Calculations on C28H26Pb2 in P-1 with rVV10 (remark: without LO-TO splitting) yield a highest optical phonon frequency at Γ of 3149 cm^-1.
Calculations on NbRu$_5$Al$_4$ in P4/mmm, no. 123 with PET-OMat-S (machine-learned potential) (remark: without LO-TO splitting) yield a highest optical phonon frequency at Γ of 337 cm^-1.
With PET-OMat-S (machine-learned potential), we obtain for Fe2NiSi in P4/mmm (remark: without LO-TO splitting) a highest optical phonon frequency at Γ of 343 cm^-1.
Calculations on Cr6GaGe in Pm-3 with MACE-MPA-0 (machine-learned potential) (remark: without LO-TO splitting) yield a highest optical phonon frequency at Γ of 285 cm^-1.
Calculations on ScGaB2O6 in R-3 with PET-OMat-S (machine-learned potential) (remark: without LO-TO splitting) yield a highest optical phonon frequency at Γ of 1193 cm^-1.
With r²SCAN+D3(BJ), we obtain for C$_{24}$H$_{20}$ClNO$_2$Se$_2$ in P-1, no. 2 (remark: without LO-TO splitting) a highest optical phonon frequency at Γ of 3200 cm^-1.
With PET-MAD-S 1.6 (machine-learned potential), we obtain for In2Al3As3P2 in Imm2 (remark: without LO-TO splitting) a highest optical phonon frequency at Γ of 424 cm^-1.
With PET-MAD-S 1.6 (machine-learned potential), we obtain for Zr$_3$TaAl$_2$C$_2$ in P-3m1, no. 164 (remark: without LO-TO splitting) a highest optical phonon frequency at Γ of 597 cm^-1.
Calculations on carbon dioxide-III (+1.5% biaxial strain in the (010) plane) with r²SCAN+D3(BJ) (remark: without LO-TO splitting) yield a highest optical phonon frequency at Γ of 2390 cm^-1. Measurements on CO2 (alpha-CO2 (cubic), Pa-3) find a highest zone-centre phonon of 2344 cm⁻¹ (film, 65 K, infrared transmission spectroscopy).
With DFT (PBEsol), we obtain for CrMn2AlB4 in Pmmm (remark: without LO-TO splitting) a highest optical phonon frequency at Γ of 951 cm^-1.
Calculations on Cs$_3$Rb$_2$CuSbAs in R3m, no. 160 with PET-OMat-S (machine-learned potential) (remark: without LO-TO splitting) yield a highest optical phonon frequency at Γ of 231 cm^-1.
With MACE-MPA-0 (machine-learned potential), we obtain for ordered K$_{0.6}$Na$_{0.4}$Br in I4/mmm, no. 139 (remark: without LO-TO splitting) a highest optical phonon frequency at Γ of 171 cm^-1.
Calculations on vacancy-ordered double perovskite cesium hexachloroplatinate(IV) in Fm-3m, no. 225 (+1.6% uniaxial strain along [110], other dimensions held) with DFT (PBEsol) (remark: without LO-TO splitting) yield a highest optical phonon frequency at Γ of 333 cm^-1. Measurements on unstrained Cs2PtCl6 (Fm-3m) find a highest zone-centre phonon of 338.9 cm⁻¹ (low-temperature Raman).
Calculations on Fe$_{10}$InSn in C2/m, no. 12 with SevenNet-l3i5 (machine-learned potential) (remark: without LO-TO splitting) yield a highest optical phonon frequency at Γ of 266 cm^-1.
Calculations on TiNi6Pb in P4/mmm with DFT (PBEsol) (remark: without LO-TO splitting) yield a highest optical phonon frequency at Γ of 287 cm^-1.
Calculations on AgScS$_2$O$_8$ in C2/m, no. 12 with MACE-MPA-0 (machine-learned potential) (remark: without LO-TO splitting) yield a highest optical phonon frequency at Γ of 1161 cm^-1.